Simulation summary

| crystal | symmetry | case | measured | functional | remark | result |
|---|---|---|---|---|---|---|
| hafnium silicon telluride (HfSiTe) | - | 2D slab, +1% biaxial strain in its plane | - | DFT-r2SCAN | - | work function 4.78 eV |
| 2H-copper(I) gallium oxide | P6_3/mmc | - | - | MS2 | - | energy of formation -1.32 eV per atom |
| rhombohedral BaAg2Pb | R-3m | on the lattice of BaAg2Ga | - | DFT-PBEsol | - | density of states within about 0.2 eV of the Fermi level 0.405 states/eV per atom; mean Fermi velocity 6.990 10⁵ m/s |
| CdZnSSe | Pmm2 | +0.75% biaxial strain in the (100) plane | Cd0.5Zn0.5S0.5Se0.5 (wurtzite, P63mc): band gap 2.45 eV (film, 300 K, optical transmission) | HSE06@PBE | - | calculated band gap 1.85 eV |
| tetragonal Cu2InGaSe4 | I-4 | +1.5% uniaxial strain along [001] | - | PET-OMat-S (machine-learned potential) | - | energy relative to the unstrained cell 0.684 meV/atom; uniaxial stress, positive in tension 0.611 GPa |
| cubic Hf3NbC4 | Pm-3m | - | - | DFT-PBE | - | lattice constant a 4.601 Å; density 11.53 g/cm³; mean distance to the nearest neighbour 2.301 Å; shortest distance from Nb to its first shell of neighbours 2.301 Å; longest distance from Nb to its first shell of neighbours 2.301 Å |
| monoclinic Ga2PAs | Pm | +2.4% biaxial strain in the (010) plane | - | DFT (LDA) | - | volume 21.6 Å³ per atom |
| monoclinic InGa2Al2As5 | Cm | +2% biaxial strain in the (001) plane | - | DFT-PBE | - | calculated band gap 0.33 eV |
| CsH2PO4 | P21/m | +1.5% biaxial strain in the (001) plane | - | DFT-PBE | doubtful | hole mass (harmonic mean over directions) 5.656 m_e |
| hexagonal TiNbInC | P6_3mc | - | - | DFT-PBE | - | density 7.170 g/cm³; mean distance to the nearest neighbour 2.369 Å; lattice constant a 3.144 Å; lattice constant c 14.48 Å; mean distance from the Ti site to its 3 nearest neighbours 2.122 Å |
| Li2HgI4 | I-4 | - | - | revPBE+D3(BJ) | - | bulk modulus 18 GPa |
| orthorhombic TiVGa5 | Pmc2_1 | - | - | DFT-r2SCAN | - | longest distance from V to its first shell of neighbours 2.755 Å |